With PBEsol, we obtain for full-Heusler MnCo2Sb a crystal density of 9.379 g/cc, a mean distance to the closest neighbouring atom of 2.568 angstrom, a lattice constant a of 5.931 angstrom and an average Co-site bond length (12 nearest neighbors) of 2.701 angstrom. Calculations on C10H15N3S8 (P1, no. 1) with HSE06+D3 yield a crystal density of 1.542 g/cc, a mean distance to the closest neighbouring atom of 1.244 angstrom, a lattice constant a of 6.031 angstrom, a cell parameter along the b axis of 8.695 angstrom, a length of lattice vector c of 9.574 angstrom and a mean distance between the S site and its first-shell neighbors of 1.548 angstrom. With r2SCAN, we obtain for SnGeSe2 (Pmmm, no. 47) a crystal density of 5.846 g/cc and a mean distance to the closest neighbouring atom of 2.915 angstrom. Calculations on Ru2Ge (P63/mmc) with r2SCAN yield a crystal density of 10.84 g/cc, a mean distance to the closest neighbouring atom of 2.531 angstrom, a lattice constant a of 4.304 angstrom, a length of lattice vector c of 5.247 angstrom and a mean distance between the Ru site and its first-shell neighbors of 2.741 angstrom. With HSE06, we obtain for Cs2LiRhF6 (Fm-3m, no. 225) a crystal density of 5.085 g/cc, a mean distance to the closest neighbouring atom of 2.243 angstrom, a lattice constant a of 8.616 angstrom and an average Li-site bond length (6 nearest neighbors) of 2.304 angstrom. Calculations on TiNbCo2Si4 (P-4m2, no. 115) with r2SCAN yield a crystal density of 5.978 g/cc, a mean distance to the closest neighbouring atom of 2.518 angstrom, a lattice constant a of 3.569 angstrom, a length of lattice vector c of 8.092 angstrom and an average Ti-site bond length (12 nearest neighbors) of 2.567 angstrom. Calculations on Heusler-type Mn3Si with r2SCAN yield a crystal density of 6.585 g/cc, a mean distance to the closest neighbouring atom of 2.509 angstrom, a lattice constant a of 5.795 angstrom and an average Mn-site bond length (8 nearest neighbors) of 2.509 angstrom. In the lab, Mn3Si (Fm-3m) shows a density of 6.6 g/cm³ (cubic) and a = 5.722 Å (cubic DO3 (ordered Fe3Al type), powder X-ray diffraction). With r2SCAN, we obtain for Y2GaAl4Si (Amm2, no. 38) a crystal density of 4.190 g/cc, a mean distance to the closest neighbouring atom of 2.743 angstrom, a lattice constant a of 4.553 angstrom, a cell parameter along the b axis of 6.109 angstrom, a length of lattice vector c of 10.93 angstrom and an average Y-site bond length (12 nearest neighbors) of 3.091 angstrom. Calculations on Ag4CuBr5 (R3m, no. 160) with HSE06 yield a crystal density of 5.040 g/cc, a mean distance to the closest neighbouring atom of 2.644 angstrom, a lattice constant a of 4.329 angstrom, a length of lattice vector c of 54.47 angstrom and an average Ag-site bond length (4 nearest neighbors) of 2.710 angstrom. Calculations on Hg4S2SeTe (P-4m2, no. 115) with r2SCAN yield a crystal density of 7.610 g/cc, a mean distance to the closest neighbouring atom of 2.635 angstrom, a lattice constant a of 4.371 angstrom, a length of lattice vector c of 12.26 angstrom and an average Hg-site bond length (4 nearest neighbors) of 2.672 angstrom. Calculations on ScPd2Sb (Immm, no. 71) with r2SCAN yield a crystal density of 8.907 g/cc, a mean distance to the closest neighbouring atom of 2.873 angstrom, a lattice constant a of 4.317 angstrom, a cell parameter along the b axis of 4.322 angstrom, a length of lattice vector c of 7.585 angstrom and a smallest separation between any palladium atom and another atom of 2.873 angstrom. With r2SCAN, we obtain for Sc5SnTe4 (I4/m, no. 87) a crystal density of 5.525 g/cc, a mean distance to the closest neighbouring atom of 2.899 angstrom, a lattice constant a of 9.336 angstrom, a length of lattice vector c of 5.890 angstrom and an average Te-site bond length (6 nearest neighbors) of 2.968 angstrom. Calculations on ScTa3 (Fm-3m) with PBEsol yield a crystal density of 13.30 g/cc, a mean distance to the closest neighbouring atom of 2.878 angstrom, a lattice constant a of 6.646 angstrom and an average Sc-site bond length (8 nearest neighbors) of 2.878 angstrom. Calculations on MgHg5S6 (C222, no. 21) with PBEsol yield a crystal density of 6.755 g/cc, a mean distance to the closest neighbouring atom of 2.508 angstrom, a lattice constant a of 5.849 angstrom, a length of lattice vector c of 5.848 angstrom and an average Hg-site bond length (4 nearest neighbors) of 2.548 angstrom. With r2SCAN, we obtain for Hf6AlGaN (F-43m, no. 216) a crystal density of 11.90 g/cc, a mean distance to the closest neighbouring atom of 2.411 angstrom, a lattice constant a of 8.704 angstrom and an average Al-site bond length (12 nearest neighbors) of 3.077 angstrom. Calculations on Ni4Sn3In (Cm) with PBEsol yield a crystal density of 8.711 g/cc, a mean distance to the closest neighbouring atom of 2.541 angstrom, a lattice constant a of 7.862 angstrom, a cell parameter along the b axis of 10.04 angstrom, a length of lattice vector c of 3.925 angstrom and an angle between the a and c axes of the conventional cell of 119.7 °. Calculations on YFeCd5 (P4/mmm, no. 123) with PBEsol (remark: not the ground state) yield a crystal density of 7.821 g/cc, a mean distance to the closest neighbouring atom of 2.828 angstrom, a lattice constant a of 4.621 angstrom, a length of lattice vector c of 7.029 angstrom and a mean distance between the Cd site and its first-shell neighbors of 3.094 angstrom. With PBEsol, we obtain for Sn4As3P (Pm-3m) a crystal density of 6.661 g/cc, a lattice constant a of 5.668 angstrom and an average Sn-site bond length (6 nearest neighbors) of 2.834 angstrom. Calculations on Bi5GeS4 (I4/m, no. 87) with r2SCAN yield a crystal density of 7.773 g/cc, a mean distance to the closest neighbouring atom of 2.740 angstrom, a lattice constant a of 9.603 angstrom, a length of lattice vector c of 5.772 angstrom and an average Bi-site bond length (6 nearest neighbors) of 3.006 angstrom. With HSE06, we obtain for W2AlInS8 (C2/m, no. 12) (ordered, space group C2/m, 0% unlike pairs) a crystal density of 5.266 g/cc, a mean distance to the closest neighbouring atom of 2.351 angstrom, a lattice constant a of 15.63 angstrom, a cell parameter along the b axis of 6.847 angstrom, a length of lattice vector c of 11.43 angstrom and an angle between the a and c axes of the conventional cell of 127.8 °. Calculations on InSCl (R3m, no. 160) with HSE06+D3 yield a crystal density of 3.560 g/cc, a mean distance to the closest neighbouring atom of 2.377 angstrom, a lattice constant a of 3.938 angstrom, a length of lattice vector c of 19.00 angstrom and an average In-site bond length (4 nearest neighbors) of 2.451 angstrom. With r2SCAN, we obtain for B1 NbC (+1.6% (110) biaxial strain) a crystal density of 7.568 g/cc, a mean distance to the closest neighbouring atom of 2.249 angstrom, a smallest first-neighbour distance of niobium of 2.249 angstrom, a maximum distance from Nb to its first-shell neighbors of 2.277 angstrom and a strain perpendicular to the (110) plane of -0.910 %. In the lab, unstrained NbC (Fm-3m) shows a density of 7.78 g/cm³ (theoretical density). Calculations on Ga3Al3N5Sb (Pmm2) with r2SCAN yield a crystal density of 4.730 g/cc, a mean distance to the closest neighbouring atom of 1.977 angstrom, a lattice constant a of 3.123 angstrom, a cell parameter along the b axis of 3.153 angstrom, a length of lattice vector c of 17.18 angstrom and an average Sb-site bond length (4 nearest neighbors) of 2.938 angstrom. With PBEsol, we obtain for α-ThSi2-type LaSi2 (I41/amd) a crystal density of 5.135 g/cc, a mean distance to the closest neighbouring atom of 2.604 angstrom, a lattice constant a of 4.279 angstrom, a length of lattice vector c of 13.78 angstrom and an average La-site bond length (12 nearest neighbors) of 3.204 angstrom. In experiments on it, the density is 5 g/cm³ (tetragonal, ThSi2 type) and a = 4.28 Å (ThSi2 type).